DFT results

compound	symmetry	case	functional	remark	result	observed
Ge2VSbS5	P3m1	-	DFT (r2SCAN)	-	largest spin moment on one atom 1.945 μB	-
rutile-type iron(II) fluoride	-	-	WC	-	largest spin moment on one atom 3.764 μB	ordered moment 4 μB (for Fe, 23 K)
TiMn2NbO8	Cmmm	-	DFT (r2SCAN)	not the ground state; doubtful: differences from other cells or methods may come from unequal k-meshes, smearings or other settings	largest spin moment on one atom 2.872 μB	-
CrPSe4	-	2D form, both in-plane lattice constants changed by +6%	DFT (LDA)	-	largest spin moment on one atom 3.243 μB	-
Sr2Co4AsSb3	Amm2	-	DFT (PBE)	-	largest spin moment on one atom 0.800 μB	-
Pb2MnMoO6	C2/m	-	PBE+U	-	largest spin moment on one atom 4.590 μB	-
Fe3SO6	R3	-	DFT (r2SCAN)	-	largest spin moment on one atom 3.890 μB	-
Na2CoCrF7	C2/m	-	PBE+U	-	largest spin moment on one atom 2.940 μB	-
FeNiO2	C2/m	-	DFT (PBEsol)	-	largest spin moment on one atom 3.308 μB	-
BaCaFeNbO6	F-43m	-	revPBE	-	largest spin moment on one atom 3.822 μB	-
Sr3Cr2O6	R-3c	-	PBE+U	-	largest spin moment on one atom 2.910 μB	-
NaCrF3	Cmcm	-	DFT (r2SCAN)	-	largest spin moment on one atom 3.693 μB	-
K6MnO4	P63mc	FM	vdW-DF-C09	-	largest spin moment on one atom 4.040 μB	-
CoCl2 (cobalt chloride)	-	2D form, both in-plane lattice constants changed by +2.4%	hybrid DFT (HSE06)	-	largest spin moment on one atom 2.694 μB	-
NiSb2O6 (nickel antimonate)	P-31m	using the NiAs2O6 cell parameters	HSE03	-	largest spin moment on one atom 1.710 μB	unstrained NiSb2O6 (P42/mnm): ordered moment 1.6 μB (for Ni, 1.5 K, neutron powder diffraction)
Lu2Fe17C3	R-3m	-	DFT (PBE)	-	largest spin moment on one atom 2.600 μB	-
Hf2TiVO8	P2	+2.4% uniaxial strain along [010], other dimensions held	DFT (PBEsol)	-	largest spin moment on one atom 0.943 μB; energy relative to the unstrained cell 6.169 meV/atom; uniaxial stress, positive in tension 6.871 GPa	-
Mn3SnAs	R-3m	-	HSEsol	not the ground state	largest spin moment on one atom 3.701 μB	-
Sr2MnTeO6	I4/m	-	DFT (PBE)	-	largest spin moment on one atom 4.823 μB	-
VNbO4	Cmmm	at p = 10 GPa	DFT (PBEsol)	doubtful: differences from other cells or methods may come from unequal k-meshes, smearings or other settings	largest spin moment on one atom 1.117 μB	-
Ba5Ni2V3O14	P-3m1	-	PBE+U	-	largest spin moment on one atom 1.750 μB	-
NiSnO2Cl2	-	2D form, uniaxial Δa/a0 = +1.5% at fixed transverse dimensions, with a the shortest lattice vector	PBE+U	-	largest spin moment on one atom 1.735 μB	-
LiMnRhO4	Imma	-	DFT (r2SCAN)	-	largest spin moment on one atom 3.020 μB	-
InFeTiO4	Imma	-	PBE+U	-	largest spin moment on one atom 3.740 μB	-
SrMn2Sn2	Cmcm	-	DFT (PBE)	-	largest spin moment on one atom 3.350 μB	-
Mn3Cu3GaO8	C2/m	-	DFT (r2SCAN)	-	largest spin moment on one atom 3.610 μB	-
LaBMnO5	P31	-	PBE+U	-	largest spin moment on one atom 3.010 μB	-
GdGa2AlO6	Cm	using the InGa2AlO6 cell parameters	DFT (PBEsol)	-	largest spin moment on one atom 6.765 μB	-
NaNiV2O7	P2/c	-	DFT (r2SCAN)	-	largest spin moment on one atom 0.940 μB	-
CdMnSeTe	Cm	+0.75% [100] uniaxial strain	DFT (PBEsol)	-	largest spin moment on one atom 3.949 μB; energy relative to the unstrained cell 0.174 meV/atom; uniaxial stress, positive in tension 0.261 GPa	-
Rb2Li3NiO4	Ibam	-	DFT (r2SCAN)	-	largest spin moment on one atom 1.850 μB	-
TlInV4O9	C2/m	-	DFT (r2SCAN)	-	largest spin moment on one atom 1.140 μB	-